Simulation summary

Task: estimate the PBEsol result for intermetallic Ag7Cd in Fmmm.
Answer: bulk modulus 114 GPa

Task: estimate the HSE06 result for intermetallic Zr3V3Ir2 in Pmm2.
Answer: energy of formation -0.36 eV per atom

Q: What does PBEsol give for intermetallic BaSrPb4 in P2/m?
A: The energy of formation is -0.45 eV per atom.

Q: What does mBEEF give for TlCuTiSe3 (thallium copper titanium selenide) in P21/m?
A: The calculated band gap is 0.49 eV.

Q: What does r2SCAN0 give for In3Ga2BP6 in P3m1 (on the lattice of In3Ga2BAs6)?
A: The calculated smallest direct gap is 1.198 eV.

Task: estimate the HSE06 result for intermetallic Hf4FeGa in P4/mcc.
Answer: calculated band gap 0.00 eV

Task: estimate the LDA result for C8H7BrS2 in P-1.
Answer: mean electron mass 3.29 electron masses

Q: What does MACE-MPA-0 (machine-learned potential) give for TiVAl in I4mm (remark: without LO-TO splitting)?
A: The top optical phonon is 271 cm⁻¹.

Task: estimate the PBE0 result for CoTa2O6 in P42/mnm.
Answer: net moment 0.33 μB per atom

Q: What does rev-vdW-DF2 give for TaIrSi (tantalum iridium silicide) in Pnma (remark: doubtful: it includes the strain energy of another functional's geometry)?
A: The energy of formation is -0.77 eV per atom.

Task: estimate the HLE17 result for Mg3La2LuN3O3 in C2/m (remark: doubtful).
Answer: hole mass (harmonic mean over directions) 1.248 m_e

Q: What does N12 give for Ti3VC2N2 in R-3m?
A: The density of states within about 0.2 eV of the Fermi level is 0.408 states/eV per atom.

Task: estimate the r2SCAN result for intermetallic MoNiAg2Al6 in Amm2 (-3% uniaxial strain along [100]).
Answer: volume 14.8 Å³ per atom

Q: What does PET-OMAD-S (machine-learned potential) give for AlSH in P-6m2?
A: The volume is 10.8 Å³ per atom.

Task: estimate the rVV10 result for C4H3BrN2 in P21/c.
Answer: volume 12.1 Å³ per atom
In experiments on it, the volume is 12.61 Å³/atom (193 K, diffraction).

Task: estimate the HSE06 result for BaSrTi2Sn4O12 in I4mm.
Answer: calculated band gap 2.40 eV

Q: What does PBEsol give for Ir2AgRu4 in Imm2 (at 6 GPa)?
A: The volume is 13.7 Å³ per atom.

Q: What does HSE06 give for Si2H2Cl4 in P21/c (+1% uniaxial strain along [001])?
A: The calculated smallest direct gap is 5.804 eV.

Task: estimate the r2SCAN result for AuRhO2 (gold rhodium oxide) in R-3m (+5.4% shear strain between [1-100] and [0001]).
Answer: energy relative to the unstrained cell 3.546 meV/atom and shear stress 1.663 GPa

Q: What does rev-vdW-DF2+SOC give for a two-dimensional crystal of H2CoO2 (spins up-up-down)?
A: The net moment is 0.19 μB per atom.

Q: What does r2SCAN give for intermetallic Mo3Ru4Co in Cmm2?
A: The energy of formation is 0.16 eV per atom.

Task: estimate the r2SCAN result for hexagonal diamond Si in P63/mmc (-1.2% biaxial strain in the (11-20) plane).
Answer: volume 19.8 Å³ per atom
Experiment gives unstrained Si (Fd-3m) a volume of 20.02 Å³/atom (298 K, diffraction).

Q: What does mBEEF give for intermetallic YMnTiSn2 in I-4m2 (remark: doubtful: it includes the strain energy of another functional's geometry)?
A: The energy of formation is -0.41 eV per atom.

Q: What does r2SCAN+D3(BJ) give for BiAs5Se6Te3 in P3m1?
A: The mean electron mass is 0.10 electron masses.